Simulation summary

Calculations on B1 NaBr (+1.5% biaxial strain in the (111) plane) with PET-MAD-S 1.6 (machine-learned potential) yield a volume of 27 Å3/atom. Experiment gives unstrained NaBr (Fm-3m) a volume of 26.65 Å³/atom (305 K, diffraction).
Calculations on Nb3Ga in No. 221 with DFT-r2SCAN yield a volume of 17 Å3/atom. Experiment gives Nb3Ga (Pm-3n) a volume of 17.21 Å³/atom (diffraction).
With MACE-MPA-0+D3(BJ) (machine-learned potential), we obtain for epsilon-GaTe a volume of 29 Å3/atom. As measured, GaTe (C2/m) has a volume of 29.94 Å³/atom (diffraction).
Calculations on ordered Mg0.75Zn0.25O in No. 123 with LAK yield a volume of 10 Å3/atom.
With TPSS, we obtain for Ga5AlN6 in No. 146 a volume of 11 Å3/atom.
Calculations on Sr4CuCoN4 in C2/m (-0.5% biaxial strain in the (001) plane) with PET-MAD-S 1.6 (machine-learned potential) yield a volume of 18 Å3/atom.
Calculations on NbBi in I41md (-1.6% biaxial strain in the (001) plane) with DFT (LDA) yield a volume of 22 Å3/atom.
Calculations on Y3Ga2N5 in No. 12 with DFT-PBEsol yield a volume of 13 Å3/atom.
Calculations on KTaO3 in Pm-3m (-4.5% uniaxial strain along [111]) with DFT-PBE yield a volume of 13 Å3/atom. As measured, unstrained KTaO3 (Pm-3m) has a volume of 12.69 Å³/atom (298 K, diffraction).
Calculations on Fe4CoPt3 in I4/mmm (+2.4% biaxial strain in the (001) plane) with DFT-PBE yield a volume of 14 Å3/atom.
Calculations on ScNi5 in No. 191 with PET-OMat-S (machine-learned potential) yield a volume of 13 Å3/atom. When it is measured, the volume is 12.34 Å³/atom (diffraction).
Calculations on FeCo7 in Fmmm (-1% biaxial strain in the (010) plane) with DFT-PBE yield a volume of 11 Å3/atom.
Calculations on TiTa in No. 65 (-2.4% uniaxial strain along [100]) with PET-OMAD-S (machine-learned potential) yield a volume of 17 Å3/atom.
Calculations on CuZr in Pm-3m (+1.5% biaxial strain in the (111) plane) with PET-OMat-S (machine-learned potential) yield a volume of 18 Å3/atom.
With DFT-PBE, we obtain for PbHg5SeTe5 in No. 156 a volume of 38 Å3/atom.
With DFT-r2SCAN, we obtain for Ti12In2SnSi in No. 187 a volume of 17 Å3/atom.
With DFT-PBEsol, we obtain for BaSrTi2O6 in Cm (+3% biaxial strain in the (001) plane) a volume of 13 Å3/atom.
Calculations on MnZnSe2 in No. 12 (+2% biaxial strain in the (001) plane) with DFT-PBEsol yield a volume of 19 Å3/atom.
With DFT-PBEsol, we obtain for Ir3Rh in No. 12 a volume of 14 Å3/atom.
Calculations on ordered Sn0.75Ge0.25O2 in No. 12 (+3% biaxial strain in the (010) plane) with PET-OMat-S (machine-learned potential) yield a volume of 12 Å3/atom.
Calculations on Na3Cl2Br in No. 71 with PET-OMat-S+D3(BJ) (machine-learned potential) yield a volume of 23 Å3/atom.
With MACE-MPA-0 (machine-learned potential), we obtain for AlBC in No. 187 a volume of 10 Å3/atom.
With SevenNet-l3i5+D3(BJ) (machine-learned potential), we obtain for Ruddlesden–Popper Na2La2Ti3O10 a volume of 12 Å3/atom. Experimentally, Na2La2Ti3O10 (I4/mmm) has a volume of 12.36 Å³/atom (diffraction).
Calculations on PtNiSi in No. 194 (at 2.5 GPa) with PET-OMAD-S (machine-learned potential) yield a volume of 12 Å3/atom.
With vdW-DF-cx, we obtain for YScO3 in R32 a volume of 13 Å3/atom.
Calculations on Cs2HF in R-3m (+1.2% uniaxial strain along [0001]) with PET-OMAD-S+D3(BJ) (machine-learned potential) yield a volume of 27 Å3/atom.
With DFT-PBE, we obtain for MgCoAu in No. 38 a volume of 16 Å3/atom.
With DFT-PBEsol, we obtain for Hf3Ti2Ga3 in No. 193 (+1.6% biaxial strain in the (0001) plane) a volume of 18 Å3/atom.
Calculations on Li2TiMoO6 in No. 146 with MACE-MPA-0 (machine-learned potential) yield a volume of 11 Å3/atom.
Calculations on wurtzite CdS (+2% biaxial strain in the (10-10) plane) with SevenNet-l3i5+D3(BJ) (machine-learned potential) yield a volume of 26 Å3/atom. When unstrained CdS (P63mc) is measured, the volume is 25.12 Å³/atom (diffraction).
Calculations on tetragonal perovskite PbVO3 (+2.25% biaxial strain in the (001) plane) with DFT-r2SCAN yield a volume of 14 Å3/atom. As measured, unstrained PbVO3 (P4mm) has a volume of 13.53 Å³/atom (300 K, diffraction).
Calculations on Au in Fm-3m with CHGNet 0.3.0 (machine-learned potential) yield a volume of 18 Å3/atom. Experiment gives it a volume of 16.96 Å³/atom (diffraction).